{"formula": "SnSe", "sg": "I4/m", "case": "biaxial ε∥ = -0.8%, (001) plane", "xc": "DFT-r2SCAN", "calculated VBM–CBM gap [eV]": 1.22, "measured": "unstrained SnSe (orthorhombic distorted rocksalt): band gap = 0.9 eV"}
{"formula": "Ca4Ir2Ni2AlGa", "sg": "C2", "xc": "DFT-PBEsol", "density of states N(E) averaged over approximately EF ± 0.2 eV [states/eV per atom]": 0.544}
{"formula": "Zr3O", "sg": "P6_322", "xc": "SevenNet-l3i5 (machine-learned potential)", "average volume per atom [Å³/atom]": 18.2, "measured": "Zr3O (R-3c): volume = 17.83 Å³/atom (diffraction)"}
{"formula": "Cs2AuP", "sg": "Cmcm", "xc": "DFT-PBEsol", "isotropic aggregate VS [km s⁻¹]": 1.028, "θD from elastic constants [K]": 106.8}
{"formula": "C5H6N2O5", "sg": "P-1", "case": "at 2 GPa", "xc": "GW (G₀W₀@r2SCAN)", "calculated VBM–CBM gap [eV]": 4.83}
{"formula": "NaAgCdSeS", "sg": "P3m1", "case": "ε_[1-100] = -1.5%, uniaxial", "xc": "DFT-PBEsol", "strain energy [meV per atom]": 0.808, "uniaxial stress σ (positive in tension) [GPa]": -0.728}
{"formula": "Ba2CoNiSb2", "sg": "P-6m2", "xc": "DFT-r2SCAN", "magnetic moment per atom [μB/atom]": 0.38}
{"formula": "Sn4S4SeTe3", "sg": "P3m1", "xc": "HSE06+D3(BJ)", "density of states N(E) averaged over approximately EF ± 0.4 eV [states/eV per atom]": 0.166}
{"formula": "Ni3Pt4Cu", "sg": "P4/mmm", "xc": "DFT-r2SCAN", "remark": "doubtful", "orbital moment m_orb of the most strongly magnetic element [μ_B]": 0.045}
{"formula": "ScBiO3", "sg": "Cc", "case": "ε_[001] = +1.5%, uniaxial", "xc": "B3PW91", "calculated VBM–CBM gap [eV]": 4.25}
{"formula": "C8H6BrN3O2", "sg": "P-1", "case": "biaxial ε∥ = +1.2%, (001) plane", "xc": "r2SCAN+rVV10", "remark": "doubtful", "CBM effective mass [m_0]": 4.91}
{"formula": "Sb2AsTe", "sg": "C2/m", "xc": "DFT-r2SCAN", "average volume per atom [Å³/atom]": 27.9}
{"formula": "Cs2NaVClF5", "sg": "I4mm", "case": "antiferromagnetic order between adjacent (001) planes", "xc": "DFT-r2SCAN", "remark": "doubtful: it includes the strain energy of another functional's geometry", "relative energy vs. FM start [meV per V atom]": -1.35}
{"formula": "Co2BO3F", "sg": "R-3c", "xc": "PBEsol+SOC", "remark": "not the ground state", "maximum local spin moment [μ_B]": 2.584, "maximum on-site orbital magnetic moment (absolute value) [μ_B]": 0.164}
{"formula": "YSO", "sg": "P1", "case": "Cm-ordered, unlike-pair fraction 64%", "xc": "DFT-PBEsol", "average volume per atom [Å³/atom]": 17.6}
{"formula": "Ag2Cr3NbS8", "sg": "R-3m", "case": "parallel spin configuration", "xc": "DFT-HSE06", "maximum local spin moment [μ_B]": 3.027}
{"formula": "Ta2Ir", "sg": "I4/mmm", "xc": "WC", "calculated VBM–CBM gap [eV]": 0.00}
{"formula": "Mg4S2SeTe", "sg": "P4/mmm", "xc": "DFT-r2SCAN", "strong-absorption edge at α = 10 × 10⁴ cm⁻¹ [eV]": 4.156, "589 nm reflectivity [%]": 19.46, "589 nm refractive index": 2.579, "k (589 nm)": 0.000, "193 nm refractive index": 2.295, "k (193 nm)": 2.345}
{"formula": "C6H14N4O6", "sg": "P21/c", "xc": "HSE06+D3", "unit cell dimension a [Å]": 5.036, "b lattice parameter [Å]": 10.40, "cell length c [Å]": 10.17, "crystal density [g/cm3]": 1.532, "mean distance to the closest neighbouring atom [Å]": 1.102, "angle between the a and c axes of the conventional cell [degrees]": 104.3, "measured": "a = 5.143, b = 10.55, c = 10.31 Å (single crystal, 295 K, single-crystal X-ray diffraction, on the paper's own axes)"}
{"formula": "Ne", "sg": "Fm-3m", "xc": "HSE06+D3", "remark": "doubtful: two programs disagree under rVV10", "hole eff. mass (directional harmonic avg.) [m_0]": 5.585}
{"formula": "YSc4GaN6", "sg": "P2/m", "xc": "SevenNet-l3i5 (machine-learned potential)", "bulk elastic modulus [GPa]": 189}
{"formula": "BeFe2Si", "sg": "P4/mmm", "xc": "DFT-r2SCAN", "formation energy per atom [eV/atom]": -0.09}
{"formula": "HgMg2Zn2SeTe4", "sg": "Cm", "case": "biaxial ε∥ = -1%, (010) plane", "xc": "PET-OMAD-S (machine-learned potential)", "strain energy [meV per atom]": 1.311, "average in-plane stress (tensile positive) [GPa]": -0.703}
{"formula": "SnTiF6", "sg": "Fm-3m", "xc": "DFT (LDA)", "average volume per atom [Å³/atom]": 18.6}
{"formula": "MnP", "sg": "Pnma", "xc": "DFT-r2SCAN", "magnetic moment per atom [μB/atom]": 0.81, "measured": "saturation moment per atom = 0.65 μB (saturation moment per Mn atom)"}
{"formula": "ZrSiGe2", "sg": "Pmm2", "xc": "DFT-PBEsol", "average volume per atom [Å³/atom]": 25.3}
{"formula": "Cd2Ge3O8", "sg": "C2/m", "case": "ε_[100] = +2.4%, uniaxial", "xc": "CHGNet 0.3.0 (machine-learned potential)", "strain energy [meV per atom]": 2.386, "uniaxial stress σ (positive in tension) [GPa]": 2.699}
{"formula": "VCuAl", "sg": "P4/nmm", "case": "biaxial ε∥ = -0.5%, (100) plane", "xc": "DFT-PBEsol", "density of states N(E) averaged over approximately EF ± 0.2 eV [states/eV per atom]": 0.544, "strain energy [meV per atom]": 0.511, "average in-plane stress (tensile positive) [GPa]": -1.083}
{"formula": "La6P3As2Bi", "sg": "C2/m", "xc": "PET-OMat-S (machine-learned potential)", "GH [GPa]": 34.88, "E_VRH [GPa]": 88.01, "Hill-averaged Poisson ratio": 0.262, "longitudinal acoustic velocity (polycrystalline average) [km s⁻¹]": 4.253, "isotropic aggregate VS [km s⁻¹]": 2.417, "θD from elastic constants [K]": 258.1}
{"formula": "monoclinic Ba2BiTaO6", "case": "ε_[010] = -1.5%, uniaxial", "xc": "DFT-HSE06", "CBM effective mass [m_0]": 0.48}
{"formula": "Hf4NbC5", "sg": "I4/m", "xc": "OFR2", "density of states N(E) averaged over approximately EF ± 0.2 eV [states/eV per atom]": 0.198}
{"formula": "Rh7Co", "sg": "Fm-3m", "xc": "DFT-r2SCAN", "remark": "not the ground state; doubtful", "formation energy per atom [eV/atom]": 0.01}